Calculated properties

According to rigid-ion Morse (force field), Mg$_2$GeO$_4$ (space group I$\bar{4}$2d) has an elastic constant C44 of 60.28 GPa and a Poisson's ratio (Hill average) of 0.362.
According to OFR2, CoCuAl (space group I4mm) (+0.75% uniaxial strain along [100]) has a density of states within about 0.2 eV of the Fermi level of 0.461 states/eV per atom and a mean Fermi velocity of 4.058 10⁵ m/s.
At the HSE level, barium zinc sulfide (Ba$_2$ZnS$_3$) (space group Pnma) (biaxial ε$_∥$ = +0.8%, (001) plane) shows an electron effective mass of 0.55 m_e.
At the r²SCAN level, HfTi5C4 (space group P3m1) shows a density of states within about 0.2 eV of the Fermi level of 0.294 states/eV per atom.
At the MACE-MPA-0 (machine-learned potential) level, zinc tin arsenide (Zn$_2$SnAs$_3$) (space group Cm) (atomic ordering with Imm2 symmetry) shows a volume of 25.4 Å³/atom.
According to mBEEF, Al$_3$InSb$_2$As$_2$ (space group R3m) ((0001) biaxial strain, ε$_∥$ = -2.25%, ε$_⊥$ = 0) has an energy relative to the unstrained cell of 13.20 meV/atom and a mean in-plane stress, positive in tension of -3.531 GPa.
According to r²SCAN+D3(BJ), C$_{24}$H$_{28}$N$_2$O$_4$ (space group C2/c) has a volume of 9.0 Å³/atom. Measurements on C24H28N2O4 (C2/c) find a volume of 9.47 Å³/atom (173 K, diffraction).
At the HSE level, iron zinc gallium nitride (Fe$_4$ZnGaN$_2$) (space group P$\bar{6}$m2) (remark: doubtful: the cell isn't fully relaxed) shows a magnetic moment of 1.84 μB/atom.
At the GGA-PBEsol level, La$_2$Co$_2$NiPt intermetallic (space group Pmma) (Pmma atomic arrangement with 100% mixed pairs) shows a density of states within about 0.4 eV of the Fermi level of 0.859 states/eV per atom, a spin polarisation near the Fermi level of -16.30 %, a largest spin moment on one atom of 0.451 μB and an energy relative to the Pmma order with 0% unlike pairs of -50.43 meV/atom.
According to rVV10, C$_2$H$_6$Cl$_5$TaTe (space group Cmc2$_1$) (at p = 4 GPa) has a calculated smallest direct gap of 1.506 eV.
At the HSE06+D3 level, C$_4$H$_{12}$F$_4$O$_2$Se$_2$Sn$_2$ (space group P$\bar{1}$) ([100] axis strained by +2.4%, remaining dimensions unchanged) (remark: doubtful: the cell may not be fully relaxed) shows an electron effective mass of 1.29 m_e.
According to optPBE-vdW, cobalt rhodium hydride (CoRhH$_6$) (space group R$\bar{3}$) (remark: doubtful: it includes the strain energy of another functional's geometry) has a formation energy of 0.25 eV/atom.
At the HSE level, Sc$_4$Ag$_2$CuAl intermetallic (space group R$\bar{3}$m) shows a bulk modulus of 85 GPa.
At the SevenNet-l3i5 (machine-learned potential) level, RbAsCl$_4$ (space group C2) (remark: doubtful: it relaxed to a cell whose proportions differ from the given one's by over 8%) shows a shear modulus (Hill average) of 2.81 GPa, a Young's modulus (Hill average) of 7.40 GPa, a Poisson's ratio (Hill average) of 0.318, a longitudinal speed of sound in a polycrystal of 2.097 km/s, a transverse speed of sound in a polycrystal of 1.084 km/s and an elastic Debye temperature of 110.5 K.
At the HSE level, francium palladium hydride (Fr$_2$PdH$_4$) (space group I4/mmm) shows a calculated band gap of 3.37 eV.
At the MACE-MPA-0 (machine-learned potential) level, niobium selenide (Nb$_5$Se$_4$) (space group I4/m) shows a volume of 19.0 Å³/atom.